DFT results

GeSi7C7Sn (space group Cm) / GGA-PBEsol / density of states within about 0.4 eV of the Fermi energy 0.081 states/eV per atom
LaCo2Zn5, (010) film, about 7 Å thick (on the ordered crystal's own axes), with Ag for the outermost Zn / HSE06 hybrid DFT (remark: doubtful) / density of states within about 0.2 eV of the Fermi energy 0.424 states/eV per atom
mitrofanovite Pt3Te4, Lu_Pt (next to 6 Te), sublattice concentration 1/21 / v2-sregTM / density of states within about 0.4 eV of the Fermi energy 0.387 states/eV per atom
CaNi4Sb2 (space group P42/mnm, No. 136) / r2SCAN meta-GGA / enthalpy of formation -0.32 eV/atom
CaHgBr2 (space group R-3m), (11-20) surface, 8.3 Å film / HISS / theoretical minimum direct band gap 3.361 eV
ordered V6Al0.5Ga0.5N (space group R-3, No. 148) / SevenNet-0 (machine-learned potential) / enthalpy of formation -0.43 eV/atom
RuCoAl2 (space group Pmm2, No. 25), neutral Ru_Co (next to 8 Al, 4 Co and 2 Ru), 24-atom simulation cell, with respect to the elemental phases / OFR2 (remark: doubtful: it includes the strain energy of another functional's geometry) / defect formation enthalpy ΔHf -0.10 eV
famatinite-type In0.25Ga0.75N, neutral F_i, supercell of 32 atoms / HSE06 hybrid DFT / theoretical widest gap in the density of states around EF 2.117 eV / theoretical E_LUMO − E_HOMO 0.000 eV [experiment: In0.25Ga0.75N (alloy, wurtzite, P63mc): band gap 2.71 eV (film, spectroscopic ellipsometry)]
D022 MoNi3 / vdW-DF3-opt2 / density of states within about 0.2 eV of the Fermi energy 0.762 states/eV per atom / average electron speed at the Fermi level 3.082 10⁵ m/s
Y5SbBi4 (space group Immm, No. 71), (1 0 0) surface plane, 6.6 Å thick film / GGA-PBEsol / surface energy per unit area 1.14 J m⁻²
BaCaSb (space group P4/nmm), neutral Ba-on-Ca antisite, 24-atom cell, from the pure elements / optB88-vdW (remark: doubtful: it includes the strain energy of another functional's geometry) / defect formation enthalpy ΔHf 0.35 eV
marcasite-type ruthenium dinitride, (1 0 0) surface plane, 6.1 Å thick film / GGA-PBEsol / surface energy per unit area 2.81 J m⁻²
Au9In3BiSb2 (space group R3, No. 146) / SevenNet-l3i5 (machine-learned potential) / V/N 23.1 Å^3/atom
SiP (space group P-3m1) / TASK / theoretical widest gap in the density of states around EF 1.004 eV / theoretical E_LUMO − E_HOMO 1.004 eV [experiment: SiP (Cmc21): band gap 1.71 eV]
BaAs3 (space group P21/c), (010) surface, 7.8 Å film / HSEsol / EA 3.92 eV
Mn2Ge (space group P63/mmc, No. 194) / r2SCAN+rVV10 / density of states within about 0.4 eV of the Fermi energy 0.548 states/eV per atom / spin polarisation in the vicinity of the Fermi level -23.16 % / largest local spin magnetic moment μ_spin 3.465 μB